r²SCAN+D3(BJ)+SOC predicts that Cs2ZrCl6 (P-3m1, No. 164) (uniaxially strained by +1.5% along [1-100], zero transverse strain) has a computed energy band gap of 4.0 eV. As measured, Cs2ZrCl6 (Fm-3m) has an optical gap of 4.77 eV (nanostructure, UV-visible absorption onset). HSE06 gives CoNi2Ga (P4/mmm, No. 123) (uniaxially strained by -3% along [001], zero transverse strain) (remark: doubtful) a minimum optical phonon frequency ω_min at the Γ point (imaginary modes negative) of 159.3 cm⁻¹. r²SCAN+D3(BJ)-ATM gives Zn3Ga3Sb2AsS3 (Cm, No. 8) a mh* (harmonic average over directions) of 0.173 m_e and a mixing enthalpy with respect to R3m ZnGaAsS and R3m ZnGaSbS of 2.791 meV per atom. PET-OMAD-S (machine-learned potential) predicts that TiWC (Cm, No. 8) has a compression modulus of 249 GPa. N12 gives CuInSe2 (P-4m2, No. 115) a computed energy band gap of 0.0 eV. When CuInSe2 (chalcopyrite, I-42d) is measured, the band gap is 1.02 eV (300 K). MS-B86bl gives MnFeB2 (Amm2) a total magnetic moment per atom of 1.0 μ_B/atom. When MnFeB2 (alloy, Pnma) is measured, the saturation moment per atom is 0.6816 μB (magnetometry). HSE06+D3(BJ) gives SnGeSe4 (C2/m) (-0.75% biaxial strain in the (100) plane) a computed energy band gap of 0.8 eV. PBEsol gives RbLiCl2 (P4/nmm) (+0.8% uniaxial strain along [001]) (remark: without LO-TO splitting) a top zone-centre optical mode of 390 cm⁻¹. r2SCAN gives YIrCoSi2 (I-4m2, No. 119) a crystal density of 8.488 g cm⁻³, a mean nearest-neighbor separation of 2.480 angstrom, an a-axis lattice constant of 3.956 angstrom, a cell length c of 9.904 angstrom and an avg. NN distance at the Y site (16 neighbors) of 3.113 angstrom. MACE-MPA-0 (machine-learned potential) predicts that TiRhCu (I4mm, No. 107) has a minimum optical phonon frequency ω_min at the Γ point (imaginary modes negative) of 146.5 cm⁻¹. rMS-RPBEl gives Ta2AlC MAX phase (P63/mmc) a density of electronic states g(E) within roughly 0.2 eV on either side of the Fermi level of 0.339 states/eV per atom. r²SCAN+D3(BJ) predicts that ZrMo2O8 (P-3m1, No. 164) has an enthalpy of formation of -2.5 eV per atom. HSE06 gives CaLaAuIn (F-43m, No. 216) an atomic volume of 28 Å³/atom. MS0 predicts that CsRb2NbSe3Te (Cm, No. 8) (under uniaxial strain of +3% in the [010] direction) has an atomic volume of 41 Å³/atom. r2SCAN predicts that PbSi3Ge4 (Pm, No. 6) has a crystal density of 5.124 g cm⁻³, a mean nearest-neighbor separation of 2.430 angstrom, an a-axis lattice constant of 5.755 angstrom, a b lattice parameter of 4.046 angstrom, a cell length c of 8.100 angstrom and a cell angle beta (conventional cell) of 90.06 deg. r2SCAN predicts that WC-type ZrS (biaxial ε∥ = -1%, (10-10) plane) (remark: without LO-TO splitting) has a top zone-centre optical mode of 331 cm⁻¹. r²SCAN+D3(BJ) gives HfSn2S6 (P-3m1) (on the lattice of HfSn2Se6) a mean nearest-neighbor separation of 2.603 angstrom and an avg. NN distance at the S site (3 neighbors) of 2.603 angstrom. r2SCAN predicts that NbW2C2 (R-3m, No. 166) (remark: without LO-TO splitting) has a top zone-centre optical mode of 654 cm⁻¹. HSE12s predicts that A15 V3Ge (Pm-3n) (-1.5% uniaxial strain along [001], other dimensions held) has a density of electronic states g(E) within roughly 0.2 eV on either side of the Fermi level of 0.788 states/eV per atom, an elastic strain energy of 0.252 meV per atom and a σ_uniaxial (tensile > 0) of -3.929 GPa. PBEsol predicts that Ti3AuRh2 (P4/mmm, No. 123) has a minimum optical phonon frequency ω_min at the Γ point (imaginary modes negative) of 65.71 cm⁻¹. LDA predicts that HfZrNbTe6 (P3m1, No. 156) has an enthalpy of formation of -0.7 eV per atom. r²SCAN0 gives In3Al2P3Sb2 (R3m, No. 160) (at the lattice parameters of In3Al2P3As2) a computed energy band gap of 1.3 eV. vdW-DF3-opt1 predicts that NaIF2 (P63/mmc) (remark: doubtful; without LO-TO splitting) has a top zone-centre optical mode of 468 cm⁻¹. r²SCAN+rVV10 predicts that BiSbAs2 (R3m) (+1% uniaxial strain along [1-100]) has an atomic volume of 28 Å³/atom.